DFT results

We ran SevenNet-0 (machine-learned potential) on AuAgS in No. 63 and found that its formation energy is 0.04 eV/atom.

When Ni3FeMn2 in No. 47 is calculated with PBEsol (remark: doubtful), the density of states within about 0.2 eV of the Fermi level is 1.250 states/eV per atom and the spin polarisation near the Fermi level is 33.12 %.

When AlYO3 in No. 167 ((0001) biaxial strain, ε∥ = +1%, ε⊥ = 0) is calculated with PBEsol, the lowest optical phonon at the zone centre (negative if imaginary) is 31.94 cm⁻¹, the mean electronic relative permittivity is 4.282, the long-wavelength refractive index (mean over directions) is 2.069 and the birefringence (extraordinary less ordinary index) is -0.052. As measured, unstrained AlYO3 (Pnma) has a refractive index of 1.938 (at 589 nm) and a size of the birefringence of 0.017 (single crystal, at 589 nm). As measured, unstrained AlYO3 (orthorhombic distorted perovskite (Pbnm), Pnma) has an electronic permittivity of 3.625 (single crystal, along b, 300 K, spectroscopic ellipsometry).

We ran rev-vdW-DF2 on rhombohedral GeSe and found that its shear modulus (Hill average) is 28.89 GPa, its Young's modulus (Hill average) is 70.54 GPa, its energy relative to the rocksalt structure is -13.67 meV/atom and its Poisson's ratio (Hill average) is 0.221.

We ran PBE+D3(BJ) on SnPtS4 in C2/m (-1.5% biaxial strain in the (001) plane) (remark: doubtful) and found that its hole mass (harmonic mean over directions) is 0.575 m_e.

When Sn2Au2CoIn in No. 71 is calculated with r2SCAN (remark: doubtful: it relaxed to a cell whose proportions differ from the given one's by over 8%), the density of states within about 0.2 eV of the Fermi level is 0.443 states/eV per atom, the spin polarisation near the Fermi level is -14.37 % and the largest spin moment on one atom is 1.633 μB.

When Pb2TiTaO6 in P4/mmm (+1% uniaxial strain along [100], other dimensions held) is calculated with TPSS (remark: doubtful), the net magnetic moment is 0.07 μB/atom.

When Al4Y3N7 in No. 12 is calculated with r2SCAN, the density is 4.913 g/cm³, the mean distance to the nearest neighbour is 2.058 Å, the lattice constant a is 14.83 Å, the lattice constant b is 3.083 Å, the lattice constant c is 7.652 Å and the β of the conventional cell is 114.1 °.

We ran PBE0@PBE on W4S3Se4Te in Cm and found that its calculated band gap is 2.01 eV.

When CuGeAl2Te5 in P3m1 is calculated with LDA, the calculated band gap is 0.00 eV.

We ran PBEsol on ZnCd3Se4 in No. 156 and found that its calculated smallest direct gap is 0.433 eV.

We ran PBE on NbLiO2S in No. 9 (+2.25% isotropic strain within the (001) plane) and found that its calculated band gap is 0.57 eV.

We ran LDA on Mo2SSe2Te in No. 156 (+1% isotropic strain within the (0001) plane) and found that its lowest optical phonon at the zone centre (negative if imaginary) is 27.73 cm⁻¹.

When Ga2AlAs3 in P3m1 (+3% biaxial strain in the (0001) plane, other dimensions held) is calculated with PBEsol, the mean distance to the nearest neighbour is 2.489 Å, the shortest distance from Al to its first shell of neighbours is 2.485 Å and the longest distance from Al to its first shell of neighbours is 2.517 Å.

When ZrCr2CN2 in No. 107 (-1.2% isotropic strain within the (001) plane) is calculated with r2SCAN, the strain normal to the (001) plane is 0.501 %.

We ran PBE on a 2D sheet of CdCaCl4 (uniaxially strained in-plane by -1.5%, normal to a shortest lattice vector) and found that its lattice constant a is 4.026 Å, its lattice constant b is 6.803 Å, its mean distance to the nearest neighbour is 2.683 Å, its height between the outermost atoms is 2.906 Å, its shortest distance from Cl to its first shell of neighbours is 2.654 Å and its longest distance from Cl to its first shell of neighbours is 2.754 Å.

When AlScN2 in No. 166 is calculated with r2SCAN (remark: without LO-TO splitting), the highest zone-center phonon frequency is 762 cm-1.

We ran EAM (force field) on Al2Co in No. 164 (remark: doubtful: it relaxed to a cell whose proportions differ from the given one's by over 8%) and found that its bulk modulus is 93 GPa.

We ran PBE on AuNaF4 in No. 140 and found that its volume is 15.0 Å³/atom. In the lab, it shows a volume of 13.90 Å³/atom (diffraction).

We ran MACE-MPA-0 (machine-learned potential) on InSe in No. 58 (initially P21/c) (remark: doubtful: it relaxed to a cell whose proportions differ from the given one's by over 8%) and found that its formation energy is -0.48 eV/atom. As measured, InSe (phase not stated) has a formation enthalpy of -118 kJ/mol (powder, 298.15 K, uncertainty 13 kJ/mol, auxiliary data not documented, oxygen combustion calorimetry).

When cubic SrF2 in Fm-3m (-1.5% biaxial strain in the (001) plane) is calculated with PBEsol, the volume is 15.7 Å³/atom. Measurements on unstrained SrF2 (Fm-3m) find a volume of 15.54 Å³/atom (diffraction).

We ran SevenNet-l3i5 (machine-learned potential) on Zn2Cu3S5 in No. 139 and found that its elastic constant C44 is 29.08 GPa, its Poisson's ratio (Hill average) is 0.359, its longitudinal speed of sound in a polycrystal is 5.034 km/s, its transverse speed of sound in a polycrystal is 2.361 km/s and its elastic Debye temperature is 317.0 K.

We ran RPBE+D3 on hexagonal close-packed Na and found that its density of states within about 0.2 eV of the Fermi level is 0.480 states/eV per atom and its mean Fermi velocity is 10.41 10⁵ m/s.

We ran LDA on B6Sb in No. 166 and found that its calculated band gap is 2.00 eV.